PbMgCs2 (Cmcm)
functional: HSE06
calculated widest gap in the density of states around E_F: 0.440 eV
calculated highest occupied to lowest unoccupied eigenvalue gap: 0.440 eV

LuVO4 (C2/c)
functional: vdW-DF-cx
calculated widest gap in the density of states around E_F: 2.669 eV
calculated highest occupied to lowest unoccupied eigenvalue gap: 2.669 eV
measured: LuVO4 (I41/amd): band gap 3.8 eV (single crystal)

AlIn3As4 (Cm)
functional: HSE06
calculated widest gap in the density of states around E_F: 0.770 eV
calculated highest occupied to lowest unoccupied eigenvalue gap: 0.770 eV

Ag3CsF6 (P1), neutral Ag vacancy (site 2 of 3), supercell of 30 atoms
functional: N12
calculated widest gap in the density of states around E_F: 2.299 eV
calculated highest occupied to lowest unoccupied eigenvalue gap: 0.000 eV

Al2Ga3InP6 (C222), neutral Al-on-Ga antisite defect (site 1 of 2), supercell of 24 atoms
functional: HSE06
calculated widest gap in the density of states around E_F: 2.291 eV
calculated highest occupied to lowest unoccupied eigenvalue gap: 2.291 eV

CoPS (Pmn2_1)
functional: HISS
calculated widest gap in the density of states around E_F: 1.620 eV
calculated highest occupied to lowest unoccupied eigenvalue gap: 1.620 eV
measured: CoPS (pyrite-type derivative, tetragonal): band gap 0.4 eV (298 K)

ilmenite-type TiNiO3
functional: DD-RSH-CAM
remark: not the ground state
calculated widest gap in the density of states around E_F: 5.118 eV
calculated highest occupied to lowest unoccupied eigenvalue gap: 5.118 eV
largest local spin magnetic moment μ_spin: 1.836 μ_B
measured: ordered moment 2.3 μB (for Ni, neutron diffraction)

Al5InAs5Sb (Cm), neutral interstitial H, supercell of 36 atoms
functional: HSE06
calculated widest gap in the density of states around E_F: 1.524 eV
calculated highest occupied to lowest unoccupied eigenvalue gap: 0.000 eV

β-TeO3, Te-site Ca, on 1 of 8 sublattice sites
functional: r²SCAN
calculated widest gap in the density of states around E_F: 1.079 eV
calculated highest occupied to lowest unoccupied eigenvalue gap: 0.000 eV
measured: undoped TeO3 (VF3-type rhombohedral (phase I, beta-TeO3), R-3c): band gap 3.25 eV (powder)

ZrSe3 (P21/m), Fe substituting for Zr, 1 in 8
functional: revM11
calculated widest gap in the density of states around E_F: 4.783 eV
calculated highest occupied to lowest unoccupied eigenvalue gap: 4.783 eV
net spin magnetization integrated over the cell: 4 μ_B
largest local spin magnetic moment μ_spin: 3.670 μ_B
measured: undoped ZrSe3 (ZrSe3 type, P21/m): optical gap 1.25 eV

corundum-type In2O3 (R-3c), Ir substituting for In, 1 in 12
functional: AM05
remark: doubtful
calculated widest gap in the density of states around E_F: 1.329 eV
measured: undoped In2O3 (corundum (α), R-3c): optical gap 3.7 eV

In4ClI3 (Cmmm)
functional: HISS
calculated widest gap in the density of states around E_F: 1.666 eV
calculated highest occupied to lowest unoccupied eigenvalue gap: 1.666 eV